* monoclinic In4CaSrSb2As2 in P21/m: HSE06+D3 cell volume per atom 28.6 Å^3/atom
* monoclinic ScHO in P21/c: r²SCAN+rVV10 cell volume per atom 11.0 Å^3/atom
* hexagonal ordered Ba0.5Ca0.5Ag5 in P6/mmm: PBEsol cell volume per atom 20.9 Å^3/atom
* InS in R3m: r2SCAN cell volume per atom 27.5 Å^3/atom; vs lab value: InS (Pnnm): volume = 23.29 Å³/atom (diffraction)
* rhombohedral GaInTeSe in R3m: r²SCAN+rVV10 cell volume per atom 30.0 Å^3/atom
* cubic Cr4CoBeO8 in F-43m: r²SCAN+U cell volume per atom 9.7 Å^3/atom
* orthorhombic SrB2O4 in Pccn: r²SCAN0 cell volume per atom 11.3 Å^3/atom; vs lab value: SrB2O4 (Pbcn): volume = 12.26 Å³/atom (293 K, diffraction)
* Ba6CoSc2Ta3O18 in P-6m2: r²SCAN+rVV10 cell volume per atom 13.7 Å^3/atom